Simulation summary

TaSiAs (P4/nmm) / isotropic Eliashberg theory in r2SCAN / r2SCAN-based critical temperature within the isotropic Migdal–Eliashberg formalism: 0.0 K
ordered Hf0.75Zr0.25N (P-6m2) / isotropic Eliashberg theory in r2SCAN / r2SCAN-based critical temperature within the isotropic Migdal–Eliashberg formalism: 0.0 K
titanium mononitride / isotropic Eliashberg theory in r2SCAN / r2SCAN-based critical temperature within the isotropic Migdal–Eliashberg formalism: 11.6 K; vs experiment: superconducting temperature 5 K
ThNbSi3 (P63/mmc) / isotropic Eliashberg theory in r2SCAN / r2SCAN-based critical temperature within the isotropic Migdal–Eliashberg formalism: 0.0 K
CaNbO3 (Pnma) / isotropic Eliashberg theory in r2SCAN / r2SCAN-based critical temperature within the isotropic Migdal–Eliashberg formalism: 0.2 K
Zr2AlSi (Amm2) / isotropic Eliashberg theory in r2SCAN / r2SCAN-based critical temperature within the isotropic Migdal–Eliashberg formalism: 0.0 K
SrErCd4 (P6/mmm) / isotropic Eliashberg theory in r2SCAN / r2SCAN-based critical temperature within the isotropic Migdal–Eliashberg formalism: 0.0 K
YAuZn4 (P-6m2) / isotropic Eliashberg theory in r2SCAN / r2SCAN-based critical temperature within the isotropic Migdal–Eliashberg formalism: 2.0 K
FeB-type hafnium monosilicide / isotropic Eliashberg theory in r2SCAN / r2SCAN-based critical temperature within the isotropic Migdal–Eliashberg formalism: 0.0 K
Sc4TaN5 (C2/m) / isotropic Eliashberg theory in r2SCAN / r2SCAN-based critical temperature within the isotropic Migdal–Eliashberg formalism: 1.9 K
Er3Ni6Sn5 (Immm) / isotropic Eliashberg theory in r2SCAN / r2SCAN-based critical temperature within the isotropic Migdal–Eliashberg formalism: 0.5 K
ordered Hf0.5Zr0.5N (R-3m) / isotropic Eliashberg theory in r2SCAN / r2SCAN-based critical temperature within the isotropic Migdal–Eliashberg formalism: 12.6 K
BaPd5Ge3 (Cmcm) / isotropic Eliashberg theory in r2SCAN / r2SCAN-based critical temperature within the isotropic Migdal–Eliashberg formalism: 0.2 K
B31 rhodium germanide / isotropic Eliashberg theory in r2SCAN / r2SCAN-based critical temperature within the isotropic Migdal–Eliashberg formalism: 2.1 K; vs experiment: superconducting temperature 0.96 K
RuZn5 (Immm) / isotropic Eliashberg theory in r2SCAN / r2SCAN-based critical temperature within the isotropic Migdal–Eliashberg formalism: 0.0 K
Ti5In2C3 (R-3m) / isotropic Eliashberg theory in r2SCAN / r2SCAN-based critical temperature within the isotropic Migdal–Eliashberg formalism: 0.0 K